Computed values

Formula & Symmetry & System & lab value & Theory & Computed VBM–CBM gap [eV] \\
\hline
NaCuC$_{2}$ & P4/mmm & - & - & r²SCANh & 1.8 \\
ordered Hg$_{0.75}$Zn$_{0.25}$S & P$\bar{4}$3m & - & - & HISS & 1.4 \\
Mg2SSe & R-3m & -3% biaxial strain in the (0001) plane, other dimensions held & - & PBEsol+D3+SOC & 1.7 \\
SrMgZn$_{2}$ & Amm2 & - & - & r²SCAN+SOC & 0.0 \\
Gd$_{3}$RbNa$_{2}$S$_{6}$ & C2/m & - & - & HSE06 & 3.2 \\
ordered BeS$_{0.5}$Se$_{0.5}$ & I$\bar{4}$2d & -0.8% uniaxial strain along [100] & - & RS-DDH & 3.9 \\
GaAlS$_{2}$Se & Cm & +0.5% biaxial strain in the (100) plane & - & HSE06 & 2.9 \\
CdNiC2O6 & R-3 & +2% biaxial strain in the (0001) plane, other dimensions held & - & HSE06 & 4.9 \\
BeTe & P42/mnm & -2% uniaxial strain along [110] & unstrained BeTe (F-43m): band gap 2.8 eV & HSE06 & 2.5 \\
TlBiTe$_{2}$ & R3m & - & - & GW (G₀W₀@HSE06) & 1.1 \\
PdSe$_{2}$ & P2$_{1}$/c & -2% biaxial strain in the (001) plane & unstrained PdSe2 (layered pentagonal, Pbca): band gap 0.49 eV (300 K, photoconductor spectral response) & PBE0 & 1.4 \\
InGa2Al2As5 & I-4m2 & +3% uniaxial strain along [110], other dimensions held & - & HSE06 & 1.2 \\